Computed values

Li$_{2}$ZnSnS$_{3}$Se (P1) by DFT-r2SCAN -> lowest zone-center optical phonon frequency (negative if imaginary) 88.36 cm-1
LaPd3Au2 (P6/mmm) by DFT-PBEsol (remark: without LO-TO splitting) -> ω$_{max}$(Γ) 246 cm-1
Nb$_{2}$TiSiC$_{4}$ (P3m1) by DFT-HSE06 -> elastic stiffness c44 54.96 GPa, Poisson's ratio (Voigt–Reuss–Hill average) 0.371, v$_{L}$ (polycrystal) 7.379 km s⁻¹, aggregate shear-wave velocity V$_{S}$ 3.344 km s⁻¹, elastic-constant Debye temperature T$_{D}$ 480.4 K
Cu$_{2}$HgSnSTe$_{3}$ (Cm) by optB88-vdW -> density of states within about 0.2 eV of the Fermi energy 0.089 states/eV per atom
MgSn$_{5}$ (P$\bar{6}$m2) by MACE-MPA-0 (machine-learned potential) -> V/N 27 Å^3/atom
ZnIn$_{2}$ZrN$_{4}$ (I$\bar{4}$) by mTASK -> computed band gap 2.3 eV
In2B2P3As (P-4m2) by DFT-PBEsol -> bulk modulus B$_{0}$ 96 GPa
low-cristobalite AlPO$_{4}$ by r2SCAN+D3(BJ)-ATM -> V/N 14 Å^3/atom; vs experiment: AlPO4 (P3121): volume = 12.86 Å³/atom (diffraction)
RbCeS$_{2}$ (R$\bar{3}$m), [1$\bar{1}$00] axis strained uniaxially by +2.4% by B1WC -> magnetization M 0.2 μB per atom
Ta$_{2}$CoAl$_{3}$ (R$\bar{3}$m), [11$\bar{2}$0] axis strained uniaxially by +0.5% by EAM (force field) (remark: doubtful: it relaxed to a cell whose proportions differ from the given one's by over 8%) -> lowest zone-center optical phonon frequency (negative if imaginary) -47.25 cm-1
Cs$_{5}$HBr$_{3}$F (Cm) by DFT-r2SCAN -> V/N 41 Å^3/atom
Al$_{4}$AsBi$_{3}$ (R3m) by DFT-PBEsol -> elastic stiffness c33 94.02 GPa, elastic stiffness c44 21.99 GPa, Poisson's ratio (Voigt–Reuss–Hill average) 0.280, v$_{L}$ (polycrystal) 3.772 km s⁻¹, aggregate shear-wave velocity V$_{S}$ 2.084 km s⁻¹, elastic-constant Debye temperature T$_{D}$ 223.6 K
Hg4ZnS3Se2 (R3m) by DFT-PBEsol -> G$_{VRH}$ 16.89 GPa, Young's modulus (Voigt–Reuss–Hill average) 46.24 GPa, elastic stiffness c11 84.67 GPa, elastic stiffness c12 45.62 GPa, elastic stiffness c13 42.60 GPa, elastic stiffness c33 97.84 GPa
GaAlB$_{2}$As$_{4}$ (Pm) by DFT-PBEsol -> formation energy 0.0 eV atom⁻¹
wurtzite ZnTe (P6$_{3}$mc), biaxial ε$_{∥}$ = -0.75%, (10$\bar{1}$0) plane by DFT-r2SCAN -> V/N 28 Å^3/atom; vs experiment: unstrained ZnTe (P63mc): volume = 27.59 Å³/atom (diffraction)
pyrochlore Lu$_{2}$Sn$_{2}$O$_{7}$ by DFT-PBEsol -> V/N 12 Å^3/atom